Simulation summary

At the HSE06 level, InCoGaF6 (C2) shows a Hill-averaged shear modulus GH of 9.55 GPa, a Young's modulus E in the Hill approximation of 26.34 GPa, a VRH Poisson's ratio of 0.379, a polycrystalline longitudinal sound velocity of 3.507 km/s, a polycrystalline shear wave velocity of 1.548 km/s and a θD from elastic constants of 204.1 K.

According to SevenNet-l3i5 (machine-learned potential), Ag₄IrNiAl₆ (P4mm) has a Hill-averaged shear modulus GH of 16.44 GPa, a Young's modulus E in the Hill approximation of 46.97 GPa, a stiffness matrix element C11 of 152.6 GPa, a stiffness matrix element C12 of 120.4 GPa, a stiffness matrix element C13 of 89.02 GPa and a stiffness matrix element C33 of 113.5 GPa.

According to MACE-MPA-0 (machine-learned potential), ZrRuCuAl (F-43m) has a Hill-averaged shear modulus GH of 31.58 GPa, a Young's modulus E in the Hill approximation of 88.95 GPa, a stiffness matrix element C11 of 180.3 GPa, a stiffness matrix element C12 of 152.6 GPa, a stiffness matrix element C44 of 54.27 GPa and a VRH Poisson's ratio of 0.408.

According to MACE-MPA-0 (machine-learned potential), TiCu4Cd (F-43m) has a Hill-averaged shear modulus GH of 50.87 GPa, a Young's modulus E in the Hill approximation of 132.5 GPa, a stiffness matrix element C11 of 163.6 GPa, a stiffness matrix element C12 of 86.05 GPa, a stiffness matrix element C44 of 60.98 GPa and a VRH Poisson's ratio of 0.303.

According to SevenNet-l3i5 (machine-learned potential), Er₂CuO₄ (I4/mmm) has a Hill-averaged shear modulus GH of 58.41 GPa, a Young's modulus E in the Hill approximation of 156.0 GPa, a stiffness matrix element C11 of 320.0 GPa, a stiffness matrix element C12 of 194.8 GPa, a stiffness matrix element C13 of 49.33 GPa and a stiffness matrix element C33 of 248.8 GPa.

According to r2SCAN, CdZn3Te4 (I-42m) has a Hill-averaged shear modulus GH of 22.20 GPa, a Young's modulus E in the Hill approximation of 57.61 GPa, a stiffness matrix element C11 of 66.58 GPa, a stiffness matrix element C12 of 37.89 GPa and a stiffness matrix element C13 of 37.86 GPa.

At the PET-OMat-S (machine-learned potential) level, Ti₄Rh₄As₃P (Pm) shows a Hill-averaged shear modulus GH of 70.45 GPa, a Young's modulus E in the Hill approximation of 186.9 GPa, a VRH Poisson's ratio of 0.327, a polycrystalline longitudinal sound velocity of 5.851 km/s, a polycrystalline shear wave velocity of 2.970 km/s and a θD from elastic constants of 402.9 K.

At the SevenNet-l3i5 (machine-learned potential) level, Cd₃Hg₃TeS₃Se₂ (Cm) shows a Hill-averaged shear modulus GH of 13.58 GPa, a Young's modulus E in the Hill approximation of 37.09 GPa, a VRH Poisson's ratio of 0.365, a polycrystalline longitudinal sound velocity of 3.205 km/s, a polycrystalline shear wave velocity of 1.477 km/s and a θD from elastic constants of 160.6 K.

At the MACE-MPA-0 (machine-learned potential) level, CeIrCoSi₂ (C2) shows a Hill-averaged shear modulus GH of 78.16 GPa, a Young's modulus E in the Hill approximation of 198.4 GPa, a highest Γ-point phonon frequency of the simulation cell of 390.5 cm^-1, an energy relative to the ordered I4̄m2 structure of -10.70 meV per atom, a VRH Poisson's ratio of 0.269 and a polycrystalline longitudinal sound velocity of 5.195 km/s.

At the PET-OMat-S (machine-learned potential) level, Pd₂Ni₃B₂ (C2/m) shows a Hill-averaged shear modulus GH of 69.31 GPa, a Young's modulus E in the Hill approximation of 186.7 GPa, a VRH Poisson's ratio of 0.347, a polycrystalline longitudinal sound velocity of 5.655 km/s, a polycrystalline shear wave velocity of 2.736 km/s and a θD from elastic constants of 417.9 K.

According to MACE-MPA-0 (machine-learned potential), Ni3Mo2Al (P4/mmm) has a Hill-averaged shear modulus GH of 83.60 GPa, a Young's modulus E in the Hill approximation of 222.2 GPa, a stiffness matrix element C11 of 312.1 GPa, a stiffness matrix element C12 of 164.9 GPa, a stiffness matrix element C13 of 183.4 GPa and a stiffness matrix element C33 of 263.8 GPa.

At the optB88-vdW level, zinc-blende SrO shows a Hill-averaged shear modulus GH of 11.98 GPa, a Young's modulus E in the Hill approximation of 33.92 GPa, an energy relative to the rock-salt phase of 247.6 meV per atom, a polycrystalline shear wave velocity of 1.746 km/s and a θD from elastic constants of 210.8 K. Measurements on SrO (Fm-3m) find a shear modulus of 58.7 GPa, a Young's modulus of 142.3 GPa (300 K, Hill average of single-crystal elastic constants) and a transverse speed of sound of 3.43 km/s (300 K, Hill average of single-crystal elastic constants). Measurements on SrO (rock salt, Fm-3m) find a Debye temperature of 437.8 K (298 K, from elastic constants, Hill average of single-crystal elastic constants, ultrasonic pulse).